Simulation summary

formula; space group; case; functional; remark; result; experimental value
AlVAs2Br2; #119; +1% isotropic strain within the (001) plane; MACE-MPA-0 (machine-learned potential); -; "E_strained − E_unstrained 1.787 meV atom⁻¹; average in-plane normal stress (+ tensile, − compressive) 1.177 GPa"; -
Li2TaNbO6; R-3; -; DFT-PBEsol; -; average volume per atom 11 Å³ per atom; -
4H-SiC; -; initially P63mc, polymorph 1; GW (G0W0 from PBE); -; calculated direct band gap 4.314 eV; SiC (cubic, F-43m): smallest direct gap = 6.0 eV (300 K)
SrPBr; #107; -; DFT-PBEsol; -; "crystallographic density Dx 3.633 g/cm³; avg. NN distance rNN 2.622 Å; unit-cell edge length a 4.182 Å; cell parameter along the c axis 10.37 Å; average Br-site bond length (first coordination sphere) 2.423 Å"; -
Cd5Se4Te; Imm2; -; r2SCAN+D3(BJ); doubtful: it includes the strain energy of another functional's geometry; ΔHf -0.7 eV/atom; -
GaAlB2N4; Amm2; +2% uniaxial strain along [100], other dimensions held; DFT-PBEsol; -; total (electronic + ionic) dielectric constant 11; -
NiCdO4; Amm2; at 10 GPa; vdW-DF-C09; -; average volume per atom 10 Å³ per atom; -
PrVO3; #221; -; SevenNet-l3i5 (machine-learned potential); -; average volume per atom 12 Å³ per atom; volume = 11.77 Å³/atom (diffraction)
HfZr2VN2; #38; with the lattice vectors of HfZr2TiN2; DFT-PBE; -; calculated E_gap 0.0 eV; -
NiAgIn; #156; -2% uniaxial deformation along [1-100]; DFT-PBEsol; -; calculated E_gap 0.0 eV; -
LiBaFeF6; #163; -; PBE+U; -; average volume per atom 15 Å³ per atom; -
Bi2Sb2Te3Se3; -; atomically thin sheet, under an in-plane biaxial strain of +1.6%; HSE06@PBE; -; calculated direct band gap 1.101 eV; -
hexagonal close-packed Ir; -; -; DFT-PBE; -; average volume per atom 15 Å³ per atom; Ir (Fm-3m): volume = 14.15 Å³/atom (diffraction)
AgEuHfWO6; #216; -; SevenNet-0 (machine-learned potential); -; average volume per atom 13 Å³ per atom; -
Al6P5As; P3m1; -; GFN1-xTB (tight binding); without LO-TO splitting; highest Γ-point phonon frequency 429 cm^-1; -
3R-MoTe2; -; -; DFT (LDA); -; me* 0.47 m₀; -
RhCu3; #67; -; DFT-r2SCAN; -; calculated E_gap 0.0 eV; -
SnPtS2Se2; #10; -; r2SCAN+D3(BJ)-ATM; doubtful: it relaxed to a cell whose proportions differ from the given one's by over 8%; orientationally averaged effective hole mass (harmonic average) 0.579 m₀; -
ZrPt3S4Se4; #10; -; DFT (LDA); doubtful: it includes the strain energy of another functional's geometry; ΔHf -0.6 eV/atom; -
cubic V4GaS8; -; -0.8% isotropic strain within the (110) plane; DFT-PBEsol; -; average volume per atom 17 Å³ per atom; unstrained V4GaS8 (F-43m): volume = 17.34 Å³/atom (diffraction)
Zn4SeTe3; Pm; -; DFT-r2SCAN; -; total (electronic + ionic) dielectric constant 10; -
Ba2SI2; #72; +3% uniaxial deformation along [010]; PET-MAD-S 1.6 (machine-learned potential); -; average volume per atom 45 Å³ per atom; -
MgCdPI; #156; +0.5% isotropic strain within the (0001) plane; DFT (LDA); -; average volume per atom 30 Å³ per atom; -
NbWS3Te; #25; -; PBE+D3(BJ); -; longest Te–neighbour distance in the first coordination sphere 2.746 Å; -
La2YLuO6; Pm; -; DFT-PBE; -; average volume per atom 15 Å³ per atom; -
ordered W0.5Mo0.5Te2; #187; -; GW (G0W0 from PBE); -; calculated direct band gap 1.276 eV; -
CuPt-ordered GaP0.5As0.5; #160; -; DFT-PBEsol; -; calculated E_gap 1.0 eV; GaP0.5As0.5 (alloy, F-43m): band gap = 2.05 eV
SmCo2Si; #62; -; DFT-PBE; -; ΔHf -0.4 eV/atom; -
ordered W0.5Mo0.5O3; #11; -1.5% isotropic strain within the (001) plane; SevenNet-0 (machine-learned potential); -; "E_strained − E_unstrained 4.366 meV atom⁻¹; average in-plane normal stress (+ tensile, − compressive) -3.318 GPa"; -
CoPd; #6; +6.75% shear, axes [001] and [010]; MEAM (force field); -; "E_strained − E_unstrained 14.33 meV atom⁻¹; τ 5.206 GPa"; -
SnCdO2; #8; -; HSE06@PBE; -; calculated E_gap 1.2 eV; -
CoWP; Pnma; +3% uniaxial strain along [010]; PW91; -; average volume per atom 12 Å³ per atom; -